Simulation summary

| Compound | Symmetry | System | measured | Theory | Result |
|---|---|---|---|---|---|
| gadolinium dodecaboride | Fm$\bar{3}$m | -1% uniaxial strain along [110] | - | PBEsol | magnetization M 0.53 μ_B/atom |
| β-germanium nitride | - | +1% biaxial strain in the (0001) plane | - | PBEsol | volume 12.6 A^3/atom |
| BaO$_6$PbZr$_2$ | Pmm2 | +1.6% uniaxial strain along [001] | - | PBE0@PBE | calculated VBM–CBM gap 5.63 eV |
| GaAl2P3 | Cc | - | - | PET-OMat-S+D3(BJ) (machine-learned potential) | volume 20.2 A^3/atom |
| GaS | P63mc | - | GaS (P63/mmc): volume = 21.57 Å³/atom (diffraction) | SevenNet-0+D3(BJ) (machine-learned potential) | volume 21.5 A^3/atom |
| BMnNb | Fmmm | - | - | PET-OMat-S (machine-learned potential) | frequency of the lowest Γ-point optical mode (negative values denote imaginary frequencies) -239.7 1/cm |
| Sn | P63/mmc | - | Sn (I41/amd): shear modulus = 19 GPa (single crystal), Young's modulus = 55 GPa (298 K) | PBEsol | polycrystalline shear modulus in the Voigt-Reuss-Hill approximation 22.24 GPa; Hill Young's modulus E$_H$ 56.78 GPa; c$_{11}$ 74.29 GPa; c$_{12}$ 29.76 GPa; c$_{13}$ 22.44 GPa; c$_{33}$ 82.68 GPa |
| KMg2Ga | F-43m | - | - | PBEsol | frequency of the lowest Γ-point optical mode (negative values denote imaginary frequencies) 85.43 1/cm |